- gallium vanadate (I4₁/a, tetragonal): PBEsol GH 26.36 GPa, Hill-averaged Young's modulus 66.18 GPa, second-order elastic constant C11 168.7 GPa, second-order elastic constant C12 100.6 GPa, second-order elastic constant C13 31.30 GPa
- HfZr2Ti3Al6 (C2/m): HSE06 DOS near EF (about ±0.4 eV) 0.585 states/eV per atom, maximum zone-centre vibrational frequency of the computational cell 312.1 1/cm, energy of mixing ΔE_mix (reference states: HfTiAl₂ and ZrTiAl₂, both in space group P4/mmm) 0.199 meV per atom
- AuGa₃Mg₃Pd₂ (P6̄2m, hexagonal): r2SCAN volume per atom 17 Å³ per atom
- gamma-GaSe (R3m): LDA computed band gap 0.7 eV [experiment: band gap = 2.0 eV]
- Mg₃Se₂Te₂Zn (C2, monoclinic): r2SCAN CBM effective mass 0.19 m0
- ZrSi2C3 (Imm2), -1.2% biaxial strain in the (100) plane: HSE06 computed band gap 1.0 eV
- AuGaZr (C2/m, monoclinic): r2SCAN ρ(300 K) 50 uOhm cm
- 4H-silicon carbide, [0001]–[11̄00] shear strain: +4.5%: HSE06 lowest optical phonon frequency at Γ (imaginary shown as negative) 197.2 1/cm
- anatase (titanium dioxide), under uniaxial strain of +1.5% in the [100] direction: GFN1-xTB (tight binding) computed band gap 1.7 eV [experiment: unstrained TiO2 (anatase, I41/amd): band gap = 3.15 eV]
- Sc2Ru2Al (Immm): PBEsol formation energy from the elements -0.5 eV/atom
- CdB2SiO6 (R-3): HSE06 computed lowest direct bandgap 6.382 eV
- Al₂PSb (Pmc2₁, orthorhombic): PBEsol+D3(BJ) volume per atom 24 Å³ per atom
- Mn2Fe2InGa3 (Fmmm): PBEsol (remark: not the ground state) avg. distance from In to its 12 NNs 2.665 Å
- AlPtZn₂ (Pmmn, orthorhombic): optB86b-vdW DOS near EF (about ±0.2 eV) 0.287 states/eV per atom
- CdNbNi (F4̄3m, cubic): TM DOS near EF (about ±0.2 eV) 1.629 states/eV per atom, ⟨vF⟩ 2.002 10⁵ m/s
- MoS₂Se₆Ti₂W (Pmm2, orthorhombic), biaxial ε∥ = +2%, (010) plane: HISS+SOC DOS near EF (about ±0.4 eV) 0.239 states/eV per atom
- molybdenum(VI) oxide (P6₃, hexagonal), biaxial ε∥ = -1.2%, (101̄0) plane: HSE06 computed band gap 3.5 eV [experiment: unstrained MoO3 (orthorhombic alpha-MoO3, Pnma): band gap = 3.2 eV]
- LiO (P-62m), +3% uniaxial strain along [1-100]: HSE06 computed lowest direct bandgap 5.085 eV [experiment: unstrained LiO (P63/mmc): optical gap = 3.0 eV (powder, 295 K, UV/Vis diffuse reflectance)]
- zinc-blende BP (F-43m), -2.4% biaxial strain in the (111) plane: GFN1-xTB (tight binding) strain energy Es 18.80 meV per atom, average in-plane normal stress (+ tensile, − compressive) -10.97 GPa
- AsCa₂I (R3m, rhombohedral): MACE-MPA-0 (machine-learned potential) formation energy from the elements -1.4 eV/atom
- MgSeTe₂Zn₂ (P3m1, trigonal), under uniaxial strain of +1.2% in the [0001] direction: LDA volume per atom 27 Å³ per atom
- Au₂GaInO₄ (Pnnm, orthorhombic): LDA computed band gap 0.0 eV
- inverse perovskite OSnSr₃, uniaxially strained by +1.6% along [001], zero transverse strain: AM05 (remark: without LO-TO splitting) highest optical phonon frequency at Γ 242 1/cm
- dinickel boride (I4/mcm, tetragonal): v2-sregTM DOS near EF (about ±0.2 eV) 0.609 states/eV per atom
- Cu₂LaO₄Y (P3̄m1, trigonal): PBEsol (remark: without LO-TO splitting) highest optical phonon frequency at Γ 718 1/cm
- Cu5SbTe2 (I4/mmm): LDA (remark: without LO-TO splitting) highest optical phonon frequency at Γ 206 1/cm
- Ge₂STe (Cm, monoclinic): SevenNet-l3i5 (machine-learned potential) (remark: doubtful: it relaxed to a cell whose proportions differ from the given one's by over 8%; without LO-TO splitting) highest optical phonon frequency at Γ 213 1/cm
- C₃SiTaTi (P3m1, trigonal): PBEsol computed band gap 0.0 eV
- MgMoN2 (P63/mmc), +4.5% biaxial strain in the (10-10) plane: r2SCAN strain energy Es 64.71 meV per atom, average in-plane normal stress (+ tensile, − compressive) 21.93 GPa
- TaNbCo3Cu (R3m), +3% biaxial strain in the (0001) plane: r2SCAN (remark: without LO-TO splitting) highest optical phonon frequency at Γ 381 1/cm
- CaGeO₅Zr (C2/c, monoclinic), (001) biaxial strain, ε∥ = +1.6%, ε⊥ = 0: r2SCAN strain energy Es 5.660 meV per atom, average in-plane normal stress (+ tensile, − compressive) 4.069 GPa
- Li5PS (P4/mmm): PBEsol CBM effective mass 0.51 m0